According to DFT-r2SCAN, hexagonal manganese cobalt germanide (Mn₂CoGe₂) [P6̄m2] has a volume of 14.6 Å³/atom. According to r2SCAN+rVV10, rhombohedral silver pyrovanadate (Ag₄V₂O₇) [R3̄] has a volume of 19.9 Å³/atom. At the r2SCAN+rVV10 level, tetragonal RbBr₂Cl [P4mm] shows a volume of 38.1 Å³/atom. According to r2SCAN+rVV10, ZrRuCl8 [P-1] has a volume of 26.0 Å³/atom. According to DFT-r2SCAN, cubic lithium gallium arsenide (Li₃GaAs₂) [Pn3̄m] has a volume of 17.9 Å³/atom. At the DFT-r2SCAN level, tetragonal disodium oxide (Na₂O) [P4/nmm] (nonmagnetic calculation) shows a volume of 13.6 Å³/atom. In experiments on Na2O (Fm-3m), the volume is 14.25 Å³/atom (diffraction). According to r2SCAN+D4, UO2F2 [R-3m] has a volume of 15.8 Å³/atom. Experimentally, it has a volume of 16.03 Å³/atom (diffraction). According to DFT-r2SCAN, monoclinic cesium silver bismuth oxide (CsAgBi₂O₄) [C2/m] has a volume of 22.8 Å³/atom. According to DFT-r2SCAN, tetragonal strontium ruthenium rhodium silicide (Sr₂Ru₃RhSi₄) [P4̄m2] has a volume of 18.2 Å³/atom. At the r2SCAN+rVV10 level, monoclinic manganic phosphate (MnPO₄) [C2/c] shows a volume of 10.8 Å³/atom. According to DFT-r2SCAN, orthorhombic copper cobalt tin sulfide (CuCoSnS₄) [Imma] has a volume of 17.8 Å³/atom. At the DFT-r2SCAN level, cubic yttrium manganese sulfide (Y₂MnS₄) [Fd3̄m] shows a volume of 24.4 Å³/atom. At the DFT-r2SCAN level, Mn3NiZnGa [Immm] shows a volume of 13.7 Å³/atom. According to DFT-r2SCAN, cubic KGdPd₄ intermetallic [F4̄3m] has a volume of 19.1 Å³/atom. At the DFT-PBE level, cubic thorium dodecaboride (ThB₁₂) [Fm3̄m] shows a volume of 8.4 Å³/atom. At the DFT-r2SCAN level, rhombohedral rubidium silver fluoride (Rb₂AgF) [R3̄m] shows a volume of 31.6 Å³/atom.